Calculations on PtNiCu₂Al₄ intermetallic [Pmmm] (-2% biaxial strain in the (001) plane) with r²SCAN yield a density of states within about 0.2 eV of the Fermi level of 0.239 states/eV per atom, an energy relative to the unstrained cell of 3.301 meV/atom and a mean in-plane stress, positive in tension of -1.398 GPa. Calculations on In₄AlGaSe₃S₃ [Cm] (-1% biaxial strain in the (001) plane) with SevenNet-l3i5+D3(BJ) (machine-learned potential) (remark: doubtful: it relaxed to a cell whose proportions differ from the given one's by over 8%) yield a volume of 22.5 Å³ per atom. Calculations on silver thallium telluride (AgTlTe) [Pnma] with PW91 yield a calculated band gap of 0.61 eV. Calculations on TaZn₂ intermetallic [Cmmm] (+1.6% uniaxial strain along [001]) with GGA-PBEsol yield a calculated band gap of 0.00 eV. With HSE06@PBE, we obtain for GeSi₇C₈ [Pm] (on the lattice of SnSi7C8) a calculated band gap of 3.01 eV. With revPBE, we obtain for an isolated sheet of platinum selenide (PtSe₂) (+4.8% biaxial strain in its plane) a calculated band gap of 1.05 eV. Calculations on lanthanum titanium oxide (La₂TiO₅) [Pnma] (+2.4% uniaxial strain along [100], other dimensions held) with r2SCANh yield a calculated band gap of 4.70 eV. With r²SCAN, we obtain for Nb2CIn MAX phase [P63/mmc] a formation energy of -0.56 eV per atom. With GGA-PBEsol, we obtain for W2MoN3 [R3] (-1.6% biaxial strain in the (0001) plane) a strain normal to the (0001) plane of 1.195 %. Calculations on an isolated sheet of GeBi₂S₂Te₂ (+1.5% biaxial strain in its plane) with GGA-PBEsol (remark: doubtful) yield a work function of 5.45 eV. With GGA-PBE, we obtain for magnesium zinc selenide (MgZnSe₂) [P3m1] (+0.8% biaxial strain in the (0001) plane) a lattice constant a of 4.180 Å, a lattice constant c of 6.748 Å, a density of 4.027 g/cm³, a mean distance to the nearest neighbour of 2.520 Å, a shortest distance from Zn to its first shell of neighbours of 2.488 Å and a longest distance from Zn to its first shell of neighbours of 2.536 Å. Calculations on indium gallium aluminum antimonide (In₂GaAl₂Sb₅) [Imm2] with PET-OMat-S (machine-learned potential) yield a shear modulus (Hill average) of 22.88 GPa and a Young's modulus (Hill average) of 58.17 GPa. With r²SCAN, we obtain for cubic BaZrO3 [Pm-3m] (remark: doubtful: two programs disagree under PBEsol) an elastic constant C11 of 321.4 GPa, a Poisson's ratio (Hill average) of 0.244 and a longitudinal speed of sound in a polycrystal of 6.953 km/s. Experimentally, BaZrO3 (Pm-3m) has a Poisson's ratio of 0.237 (polycrystal, 96% dense, 298 K). Calculations on TaVIr₂ intermetallic [P4/mmm] with GGA-PBEsol yield a density of 17.61 g/cm³, a mean distance to the nearest neighbour of 2.659 Å, a lattice constant a of 2.805 Å, a lattice constant c of 7.385 Å and a mean distance from the Ir site to its 13 nearest neighbours of 2.793 Å. With SevenNet-0 (machine-learned potential), we obtain for TiAlO3 [P63/mmc] an energy relative to the R32 structure of 180.8 meV/atom. With SCAN, we obtain for AlBNAs [P-6m2] (-0.5% biaxial strain in the (0001) plane) a mean electron effective mass of 0.25 electron masses.